Within DFT-PBEsol, ScYAl₂N₄ [No. 99] is found to have a formation energy of -1.5 eV/atom.
WTaGe2Si2 [P4mm] was studied in DFT-r2SCAN, where its formation energy equals -0.2 eV/atom.
Ba₃Al₃Si₂GeH₃ [No. 146] was studied in PET-OMAD-S (machine-learned potential), where its formation energy equals -0.5 eV/atom.
Within DFT-PBEsol, TiAu₂In [No. 225] is found to have a formation energy of -0.3 eV/atom.
Ti₂HfCN₂ [No. 139] was studied in PET-OMat-S (machine-learned potential), where its formation energy equals -1.5 eV/atom.
Within PET-MAD-S 1.6 (machine-learned potential), AuCuGe₂ [No. 164] is found to have a formation energy of 0.1 eV/atom.
Within DFT-PBEsol, ordered Mg₀.₅Zn₀.₅O [No. 160] is found to have a formation energy of -2.1 eV/atom.
As measured, CaSi2 (6-layer polytype, R-3m) has a formation enthalpy of -113.4 kJ/mol (powder, 298 K, Knudsen effusion mass spectrometry and microbalance). Within DFT-PBE, hR3-calcium disilicide is found to have a formation energy of -0.4 eV/atom.
MgCNi₃ [No. 221] was studied in DFT-PBEsol, where its formation energy equals -0.2 eV/atom.
Within PET-OMAD-S (machine-learned potential), Y3Cu2Au [P-3m1] is found to have a formation energy of -0.4 eV/atom.
Within DFT-PBEsol, In₂BPAs₂ [No. 119] is found to have a formation energy of 0.1 eV/atom.
B₄C₃ [No. 166] was studied in PET-OMAD-S (machine-learned potential), where its formation energy equals 0.2 eV/atom.
Within PET-OMAD-S+D3(BJ) (machine-learned potential), MgGeN2 [I-42d] is found to have a formation energy of -0.8 eV/atom.
Within PET-OMAD-S (machine-learned potential), BeAl₂Rh₃ [No. 164] is found to have a formation energy of -1.0 eV/atom.
Within DFT-PBEsol, NaZnP [No. 216] is found to have a formation energy of -0.2 eV/atom.
Within DFT-PBEsol, Al2PSb [R-3m] is found to have a formation energy of -0.2 eV/atom.
Within DFT-PBEsol, RuCuAl₂ [No. 123] is found to have a formation energy of -0.5 eV/atom.
Zr3TiN4 [Pm-3m] was studied in DFT-PBE, where its formation energy equals -1.7 eV/atom.
ordered Hf₀.₅Ti₀.₅Ge [No. 123] was studied in DFT-r2SCAN, where its formation energy equals -0.6 eV/atom.
Within DFT-PBE, Ti2CAl MAX phase [P63/mmc] (remark: doubtful: it includes the strain energy of another functional's geometry) is found to have a formation energy of -0.7 eV/atom.
KAg₃Cl₄ [No. 221] was studied in DFT-PBE, where its formation energy equals -0.8 eV/atom.
Within DFT-r2SCAN, AlZrCN [No. 160] is found to have a formation energy of -0.9 eV/atom.
Within DFT-r2SCAN, ordered Ta₀.₅Nb₀.₅P [No. 123] is found to have a formation energy of -0.6 eV/atom.
Y₃AgIr₂ [No. 164] was studied in DFT-PBEsol, where its formation energy equals -0.7 eV/atom.
Within DFT-PBE, ScAlAs₂ [No. 115] is found to have a formation energy of -0.6 eV/atom.
Within r2SCAN+rVV10, tetragonal TlInSe2 [I4/mcm] (remark: doubtful: it includes the strain energy of another functional's geometry) is found to have a formation energy of -0.7 eV/atom.
ZrRuNb₂N₄ [No. 187] was studied in PET-OMAD-S (machine-learned potential), where its formation energy equals -0.9 eV/atom.
Within DFT-PBEsol, HfTiSi [No. 160] is found to have a formation energy of -0.2 eV/atom.
In2AlP2As [P3m1] was studied in r2SCAN+rVV10 (remark: doubtful: it includes the strain energy of another functional's geometry), where its formation energy equals -0.4 eV/atom.
Experimentally, FeTe2 (ε, Pnnm) has a formation enthalpy of -17.3 kcal/mol, or -0.25 eV/atom (298 K). Within DFT-PBEsol, pyrite-type iron ditelluride [No. 205] (remark: doubtful) is found to have a formation energy of -0.2 eV/atom.
Measurements on HfRu (Pm-3m) find a formation enthalpy of -184 kJ/mol (by calorimetry). Within DFT-r2SCAN, B2 HfRu is found to have a formation energy of -0.9 eV/atom.
Within DFT-r2SCAN, LiSnP [P4/nmm] is found to have a formation energy of -0.1 eV/atom.